Simulation summary

r2SCAN predicts that vanadium monoboride [Pnma] has a density of states within about 0.4 eV of the Fermi energy of 0.281 states/eV per atom.
HSE06 gives the manganese cobalt germanide MnCoGe [P6_3/mmc] a net spin moment of 1.5 μ_B/atom. As measured, MnCoGe (P63/mmc) has a saturation moment per atom of 0.9267 μB (hexagonal Ni2In-type, literature measurement).
r2SCAN gives VGe2 [I4/mmm] a formation energy per atom of -0.1 eV atom⁻¹.
r2SCAN predicts that wolframite-type manganese molybdate [P2/c] has a formation energy per atom of -2.2 eV atom⁻¹. In the lab, MnMoO4 (C2/m) shows a formation enthalpy of -284.8 kcal/mol (298 K, solution calorimetry).
PBEsol predicts that SnCs2GeCl2Br4 [Cm] (2:2 superlattice) (remark: doubtful: differences from other cells or methods may come from unequal k-meshes, smearings or other settings) has a crystal density of 3.960 g cm⁻³, a mean distance to the closest neighbouring atom of 2.851 angstrom, an a-axis lattice constant of 8.142 angstrom, a b of 8.042 angstrom, a length of lattice vector c of 21.71 angstrom and an angle between the a and c axes of the conventional cell of 90.23 deg.
rev-vdW-DF2 gives a 2D slab of LaFI2 (two monolayers in the same orientation, iodine above iodine) a CBM depth below vacuum of 4.0 eV.
r2SCAN predicts that the vanadium tin oxide VSnO4 [P-42_1m] (2:2 superlattice) (remark: doubtful) has an electron effective mass of 5.35 m₀.
PBEsol predicts that the calcium cobalt tin silicide Ca2Co2SnSi [P2_1/m] (2:2 superlattice) has a formation energy per atom of -0.5 eV atom⁻¹.